Calculated properties

P2SSe2 [C2/m]
functional: rVV10
volume: 22.8 Å³/atom

HfPt2Se5Te [Cm]
functional: rVV10
volume: 24.7 Å³/atom

tetragonal BaWO4
functional: DFT (r2SCAN)
volume: 16.8 Å³/atom

Ca2CdO3 [Immm]
functional: DFT (r2SCAN)
volume: 13.5 Å³/atom

SbF3 [Ama2], at 0.5 GPa
functional: rVV10
volume: 15.5 Å³/atom
observed: SbF3 (Ama2) at ambient pressure: volume 16.76 Å³/atom (diffraction)

Rb2TlInO4 [P2/m], +1% biaxial strain in the (010) plane
functional: DFT (r2SCAN)
volume: 16.4 Å³/atom

Al5N2P3 [R3m]
functional: DFT (r2SCAN)
volume: 16.2 Å³/atom

MgPb3SeTe3 [R3m]
functional: PET-MAD-S 1.6 (machine-learned potential)
volume: 40.6 Å³/atom